1. ordered Sn0.125Si0.875C (R3m): DFT-PBE (remark: doubtful: the gap is so narrow that the bands may be inverted) me* 0.31 mₑ
2. Ge2SeTe (P4/mmm), at 2 GPa: DFT (LDA) average volume per atom 23 Å³/atom
3. tetragonal GeO2, +1% uniaxial strain along [100]: MACE-MPA-0 (machine-learned potential) elastic strain energy 0.570 meV per atom, σ (uniaxial, tension positive) 1.855 GPa
4. Ge2C (P3m1): DFT (LDA) density of electronic states g(E) within roughly 0.2 eV on either side of the Fermi level 0.159 states/eV per atom
5. ordered W0.5Mo0.5Se2 (P-6m2), -1.5% biaxial strain in the (0001) plane: PBE+D3(BJ) elastic strain energy 6.854 meV per atom, average in-plane stress (tensile positive) -3.624 GPa
6. MoSSe, freestanding sheet: DFT-PBEsol lowest optical phonon frequency at Γ (imaginary shown as negative) 130.5 cm⁻¹
7. ZrTaCSi (R3m): DFT-PBEsol average volume per atom 15 Å³/atom
8. CoPdTa2Si4 (Pm), at 3 GPa: CHGNet 0.3.0 (machine-learned potential) (remark: doubtful: it relaxed to a cell whose proportions differ from the given one's by over 8%) average volume per atom 14 Å³/atom
9. alpha-Ti, +1% biaxial strain in the (0001) plane: MEAM (force field) average volume per atom 18 Å³/atom [measured: unstrained Ti (P63/mmc): volume 17.66 Å³/atom (diffraction)]
10. SnC3Si (R3m), at 4 GPa: DFT (LDA) unit-cell parameter a 3.166 Å, lattice parameter c 38.96 Å, density 5.386 g/cm3, mean NN distance 1.839 Å, shortest bond length from Si to its first coordination sphere 1.818 Å, longest center-to-vertex distance in the Si coordination polyhedron 1.935 Å
11. AlWN2 (P3m1): PET-MAD-S 1.6 (machine-learned potential) lowest optical phonon frequency at Γ (imaginary shown as negative) 126.8 cm⁻¹
12. Ta5NbN6 (Cm): DFT-PBEsol formation enthalpy -1.3 eV/atom
13. InAu (Pm-3m): DFT-PBEsol average volume per atom 20 Å³/atom
14. MgNb2 (P63/mmc): DFT-PBE density of electronic states g(E) within roughly 0.2 eV on either side of the Fermi level 0.729 states/eV per atom
15. TaBiBa2O6 (Amm2): DFT-PBEsol calculated VBM–CBM gap 0.8 eV [measured: TaBiBa2O6 (R-3): band gap 3.2 eV (film, 40 nm, optical absorption)]
16. SnZrSr2O6 (P4/mmm): DFT-PBE (remark: doubtful) hole eff. mass (directional harmonic avg.) 1.335 mₑ
17. Sn2La3N3O4 (Immm): MACE-MPA-0 (machine-learned potential) modulus of rigidity (Hill average) 62.04 GPa, Young's modulus E in the Hill approximation 163.5 GPa, Poisson's ratio νH in the Hill approximation 0.318, longitudinal wave speed cL in a polycrystal 5.716 km/s, S-wave velocity of the polycrystalline material 2.953 km/s, θD^el 401.0 K
18. NiIr3Si8 (R-3m): PET-OMat-S (machine-learned potential) average volume per atom 15 Å³/atom
19. W3Hf2N5 (I4/mmm): MACE-MPA-0 (machine-learned potential) (remark: without LO-TO splitting) top zone-centre optical mode 558 cm⁻¹
20. Cu2SeSO8 (Amm2): DFT-PBEsol average volume per atom 11 Å³/atom
21. Ni2PtFe (Pmm2): DFT-PBEsol net spin moment 1.1 μ_B/atom
22. pilsenite (Bi4Te3) (R-3m), +1.5% biaxial strain in the (0001) plane: DFT-PBE average volume per atom 36 Å³/atom [measured: unstrained Bi4Te3 (R-3m): volume 34.22 Å³/atom (diffraction)]
23. SbTaAs2I2 (P-6m2): rev-vdW-DF2 density of electronic states g(E) within roughly 0.2 eV on either side of the Fermi level 0.757 states/eV per atom
24. CdLaLi2 (Fm-3m): DFT-PBE density 4.706 g/cm3, mean NN distance 3.121 Å, unit-cell parameter a 7.207 Å, average of the 8 shortest interatomic distances from the Cd site 3.121 Å
25. MoZrO5 (Pm), +1% biaxial strain in the (010) plane: revPBE average volume per atom 15 Å³/atom
26. AuInCo4Se8 (F-43m): DFT-PBEsol density 7.357 g/cm3, mean NN distance 2.391 Å, unit-cell parameter a 10.21 Å, average of the 6 shortest interatomic distances from the Co site 2.372 Å
27. Sc2YN3 (P4/mmm): DFT (LDA) average volume per atom 12 Å³/atom
28. BiLiO3 (R-3c): DFT-PBE formation enthalpy -1.2 eV/atom
29. ordered InP0.25Sb0.75 (P3m1): DFT-PBE density of electronic states g(E) within roughly 0.2 eV on either side of the Fermi level 0.050 states/eV per atom
30. NiRbCsF6 (F-43m): DFT-PBEsol formation enthalpy -2.2 eV/atom
31. WNbCN (P3m1), -1.2% biaxial strain in the (0001) plane: PET-OMAD-S (machine-learned potential) average volume per atom 10 Å³/atom
32. cubic perovskite PbCsI3, at 2 GPa: DFT-PBE unit-cell parameter a 6.181 Å, density 5.070 g/cm3, mean NN distance 3.346 Å, shortest bond length from I to its first coordination sphere 3.090 Å, longest center-to-vertex distance in the I coordination polyhedron 3.090 Å, volume change -9.869 % [measured: PbCsI3 (cubic perovskite, Pm-3m) at ambient pressure: a = 6.289 Å]